First-principles data

PtCo$_2$Fe (No. 25) / PBEsol / volume: 11.9 Å³ per atom
VZrS$_4$ (No. 187), under biaxial strain of -1% in the (0001) plane / HSE03 / largest spin moment on one atom: 1.115 μB
MnP-type PtSi / PBE / volume: 15.4 Å³ per atom [lab value: volume = 14.95 Å³/atom (diffraction)]
AlScGaInO$_6$ (No. 8) / PBE (remark: doubtful) / hole mass (harmonic mean over directions): 2.362 m_e
Pb$_3$Ge$_3$Si$_4$ (No. 44) / PBE / density of states within about 0.2 eV of the Fermi level: 0.217 states/eV per atom
LiHF$_2$ (No. 166) / RPBE / energy of formation: -2.34 eV per atom [lab value: formation enthalpy = -225.22 kcal/mol (298 K)]
TiO$_2$ (No. 136), in the SnO$_2$ lattice / r2SCAN / calculated band gap: 1.86 eV [lab value: unstrained TiO2 (rutile, P42/mnm): band gap = 3.03 eV]
HfZrO4 (R-3m), at 4.5 GPa / PBEsol / lowest optical phonon at the zone centre (negative if imaginary): 112.8 cm⁻¹
GaIn$_4$B$_3$N$_8$ (No. 156) / r2SCAN / calculated band gap: 0.40 eV
NiPd$_4$Ti$_3$Si$_8$ (No. 6) / PET-OMat-S (machine-learned potential) (remark: without LO-TO splitting) / top optical phonon: 455 cm⁻¹
CuPt-ordered Ga$_{0.5}$Al$_{0.5}$As / PBE / calculated band gap: 0.63 eV
Ga$_2$HgS$_4$ (No. 40), +2.4% (001) biaxial strain, out-of-plane dimension fixed / PET-OMAD-S (machine-learned potential) / energy relative to the unstrained cell: 6.038 meV/atom / mean in-plane stress, positive in tension: 1.735 GPa
ordered Cd$_{0.5}$Zn$_{0.5}$S (No. 160) / PBE / energy relative to the P-4m2 order: 13.90 meV/atom
SnGe$_2$Te$_3$ (No. 139) / SCAN (remark: doubtful: the gap is so narrow that the bands may be crossed or inverted) / calculated band gap: 0.10 eV
In8P3As2Sb3 (Pm) / PBEsol / volume: 29.4 Å³ per atom
Nb$_3$Zr$_2$C$_2$N$_3$ (No. 8) / r2SCAN (remark: doubtful) / density of states at the Fermi level: 0.321 states/eV per atom
Cd (Fm-3m) / WC / volume: 20.7 Å³ per atom [lab value: Cd (P63/mmc): volume = 21.59 Å³/atom (diffraction)]
CoRuMo$_2$Ta$_4$ (No. 166), under biaxial strain of +1% in the (0001) plane / MACE-MPA-0 (machine-learned potential) / energy relative to the unstrained cell: 4.155 meV/atom / mean in-plane stress, positive in tension: 4.129 GPa
NiFeO$_2$ (No. 156), under biaxial strain of -2.4% in the (0001) plane / SevenNet-0 (machine-learned potential) / volume: 9.8 Å³ per atom
MnGeO$_3$ (No. 161) / PBEsol+U (remark: not the ground state) / volume: 10.1 Å³ per atom [lab value: MnGeO3 (Pbca): volume = 12.20 Å³/atom (diffraction)]
CdZnTe2 (P3m1), -2.4% biaxial strain in the (0001) plane / PBE / strain normal to the (0001) plane: 1.514 %
ordered Hf$_{0.25}$Zr$_{0.5}$Ti$_{0.25}$O$_2$ (No. 21), under biaxial strain of -1% in the (001) plane / PBEsol / volume: 13.3 Å³ per atom
PdPtGeSi (No. 31), under uniaxial strain of +2% in the [001] direction / PBEsol / density of states within about 0.2 eV of the Fermi level: 0.258 states/eV per atom
LiBr (No. 139) / r2SCAN+rVV10 / calculated band gap: 5.24 eV [lab value: LiBr (NaCl structure, Fm-3m): band gap = 7.95 eV]